We ran DFT-r2SCAN on BaZnOS [Cmcm] and found that its lattice constant a is 3.954 Å, its lattice constant b is 12.904 Å and its lattice constant c is 6.124 Å. When it is measured, a = 3.962, b = 12.854, c = 6.117 Å (240 K, diffraction, on the paper's own axes).
When sursassite Mn2Al3Si3O11(OH)3 is calculated with vdW-DF-cx, the lattice constant a is 8.657 Å, the lattice constant b is 5.764 Å, the lattice constant c is 9.673 Å and the cell angle β is 109.09 degrees.
We ran DFT-PBEsol on CsBa2SnS4Cl [P21/c] and found that its lattice constant a is 9.927 Å, its lattice constant c is 12.422 Å and its cell angle β is 90.89 degrees.
When SrCu2O2 [I41/amd] is calculated with PBE0, the lattice constant a is 5.494 Å and the lattice constant c is 9.795 Å. Experimentally, it has a = 5.48, c = 9.82 Å.
When Al2W3O12 [Pbcn] is calculated with vdW-DF-cx, the lattice constant a is 12.606 Å, the lattice constant b is 9.102 Å and the lattice constant c is 9.179 Å.
We ran DFT (LDA) on Fe2BP3O12 [P63/m] and found that its lattice constant a is 7.953 Å and its lattice constant c is 7.331 Å. As measured, it has a = 8.031, c = 7.409 Å (hexagonal).
We ran RPBE on TaMn2 Laves phase and found that its lattice constant a is 4.849 Å and its lattice constant c is 7.988 Å. When it is measured, a = 4.852, c = 7.911 Å (MgZn2 type (C14)).
When chalcopyrite TlCuSe2 is calculated with LAK, the lattice constant a is 6.011 Å and the lattice constant c is 12.109 Å. Measurements on TlCuSe2 (I-42d) find a = 5.844, c = 11.65 Å (chalcopyrite, 298 K, low-temperature form).
When B2 TiCo is calculated with HSEsol, the lattice constant a is 2.983 Å. Experiment gives it a = 2.991 Å.
We ran HSE06+D3 on pyrite-type RuS2 [Pa-3] and found that its lattice constant a is 5.542 Å. When it is measured, a = 5.58 Å (pyrite).
When Na2Ta4O11 [R-3c] is calculated with rev-vdW-DF2, the lattice constant a is 6.229 Å and the lattice constant c is 36.860 Å. In the lab, Na2Ta4O11 (R-3c) shows a = 6.209, c = 36.619 Å (natrotantite).
We ran DFT-PBE on Ba6BiB3S12 [P21/c] and found that its lattice constant a is 13.048 Å, its lattice constant b is 21.271 Å, its lattice constant c is 8.543 Å and its cell angle β is 102.09 degrees.
When Y3Sc2Al3O12 garnet is calculated with HSEsol, the lattice constant a is 12.230 Å. In the lab, Y3Sc2Al3O12 (Ia-3d) shows a = 12.271 Å (garnet).
When forsterite (Mg2SiO4) is calculated with DFT-r2SCAN, the lattice constant a is 10.184 Å, the lattice constant b is 5.974 Å and the lattice constant c is 4.752 Å. Measurements on it find a = 10.198, b = 5.979, c = 4.749 Å (diffraction, on the paper's own axes).
When CePt2 [Fd-3m] is calculated with HSEsol, the lattice constant a is 7.695 Å. Measurements on it find a = 7.73 Å (MgCu2 type (C15), X-ray diffraction).
When CuP2 [P21/c] is calculated with vdW-DF3-opt2, the lattice constant a is 5.784 Å, the lattice constant b is 4.812 Å, the lattice constant c is 7.511 Å and the cell angle β is 112.64 degrees. Measurements on CuP2 (P21/c) find a = 5.8, b = 4.806, c = 7.526 Å (X-ray diffraction, on the paper's own axes).
When B2 ScCu [Pm-3m] is calculated with rev-vdW-DF2, the lattice constant a is 3.233 Å. Measurements on ScCu (Pm-3m) find a = 3.256 Å (diffraction).
We ran r²SCAN0 on α-Co2SiO4 and found that its lattice constant a is 10.213 Å, its lattice constant b is 5.983 Å and its lattice constant c is 4.765 Å. Experiment gives it a = 10.287, b = 5.989, c = 4.778 Å (55 K, diffraction, on the paper's own axes).
When Ba5In4Te4S7 [Imm2] is calculated with PBE0, the lattice constant a is 4.395 Å, the lattice constant b is 39.445 Å and the lattice constant c is 7.427 Å. Measurements on Ba5In4Te4S7 (Imm2) find a = 4.376, b = 39.11, c = 7.345 Å (293 K, diffraction, on the paper's own axes).
We ran revPBE on C14 ScOs2 and found that its lattice constant a is 5.234 Å and its lattice constant c is 8.570 Å. In experiments on it, a = 5.179, c = 8.484 Å (hexagonal Laves C14, MgZn2-type, 300 K, powder XRD).
We ran r²SCANh on Lu5Ge3 [P63/mcm] and found that its lattice constant a is 8.255 Å and its lattice constant c is 6.199 Å. Experimentally, it has a = 8.24, c = 6.17 Å (hexagonal).
We ran PBE0 on C1b MnNiSb and found that its lattice constant a is 5.925 Å. In experiments on MnNiSb (F-43m), a = 5.929 Å.
When CsCl-type TlI is calculated with r²SCAN+D4, the lattice constant a is 4.245 Å. When it is measured, a = 4.2 Å (CsCl type, 298 K).
We ran r²SCAN+D4 on Cu2MnAl Heusler alloy [Fm-3m] and found that its lattice constant a is 5.883 Å. Experimentally, it has a = 5.949 Å.